First-principles data

## Cs4LuSc3O8 (P212121)
r2SCAN results
formation energy: -2.90 eV atom⁻¹

## Li3Al2 (R-3m)
r2SCAN+rVV10 results
formation energy: -0.19 eV atom⁻¹

## SiBrCl (P21/m)
r2SCAN+rVV10 results
formation energy: -0.93 eV atom⁻¹

## potassium thallium selenide KTlSe (P2₁3)
r2SCAN results
formation energy: -0.84 eV atom⁻¹

## Ti₅N₃S₂ (R3̄m)
r2SCAN results
formation energy: -1.76 eV atom⁻¹

## strontium lanthanum niobium oxide Sr₂LaNbO₆ (P2₁)
r2SCAN results
formation energy: -3.30 eV atom⁻¹

## strontium yttrium copper selenide SrYCuSe₃ (Cmcm)
r2SCAN results
formation energy: -1.80 eV atom⁻¹

## zirconium tin antimonide Zr₂SnSb₃ (Pmc2₁)
r2SCAN+rVV10 results
formation energy: -0.64 eV atom⁻¹

## LiZnSiPN4 (I-4)
r2SCAN+rVV10 results
formation energy: -1.01 eV atom⁻¹

## Hg24Pb17Se11 (P4/mmm)
r2SCAN results
formation energy: -0.26 eV atom⁻¹

## yttrium cobalt phosphide YCo₄P₃ (P4/mmm)
r2SCAN results
formation energy: -0.77 eV atom⁻¹

## iron hafnium telluride FeHfTe (F4̄3m)
r2SCAN results
formation energy: -0.34 eV atom⁻¹

## CaCuBi (P63mc)
r2SCAN results
formation energy: -0.57 eV atom⁻¹

## intermetallic BaAuSnBi (Cmcm)
r2SCAN+rVV10 results
formation energy: -0.68 eV atom⁻¹

## ordered In₀.₅Ga₀.₅S (P1̄)
r2SCAN results
formation energy: -0.69 eV atom⁻¹

## barium manganese sulfide BaMnS₃ (P6₃/mmc)
r2SCAN results
formation energy: -1.48 eV atom⁻¹

## CsCuMgS2 (I-4m2)
r2SCAN+rVV10 results
formation energy: -1.23 eV atom⁻¹

## Os3RhSi4 (Im-3m)
r2SCAN results
formation energy: -0.36 eV atom⁻¹

## RbAt (Fm3̄m)
r2SCAN+rVV10 results
formation energy: -1.51 eV atom⁻¹

## sodium lithium lead oxide NaLiPbO₃ (C2/m)
PBEsol results
formation energy: -1.41 eV atom⁻¹

## Zn2(HPO3)2·5H2O (P-1)
r2SCAN results
formation energy: -1.35 eV atom⁻¹

## rutile-type RuO₂
PBEsol results
formation energy: -1.11 eV atom⁻¹
expt.: formation enthalpy = -305.1 kJ/mol (298 K, Kubaschewski thermochemical tables)

## intermetallic Y₂Pt₃Ga (R3̄m)
PBE results
formation energy: -1.08 eV atom⁻¹

## MgKPO₄ (Pna2₁)
r2SCAN+rVV10 results
formation energy: -2.74 eV atom⁻¹

## ErCuSi (P63/mmc)
r2SCAN results
formation energy: -0.73 eV atom⁻¹

## sodium lithium gallium sulfide NaLiGa₂S₄ (I4̄)
r2SCAN results
formation energy: -1.14 eV atom⁻¹

## Li5Pd4Zn2Ga7 (P-3m1)
r2SCAN results
formation energy: -0.48 eV atom⁻¹

## potassium zinc oxide K₂ZnO₂ (Cmc2₁)
r2SCAN results
formation energy: -1.38 eV atom⁻¹

## palladium gallium silicide PdGaSi (F4̄3m)
LDA results
formation energy: -0.40 eV atom⁻¹

## TaSbS₂ (P6̄m2)
r2SCAN results
formation energy: -0.84 eV atom⁻¹

## cesium gallium iodide CsGa₂I₇ (C2)
r2SCAN+rVV10 results
formation energy: -0.84 eV atom⁻¹

## magnesium thorium telluride MgThTe₃ (Cmcm)
r2SCAN results
formation energy: -1.29 eV atom⁻¹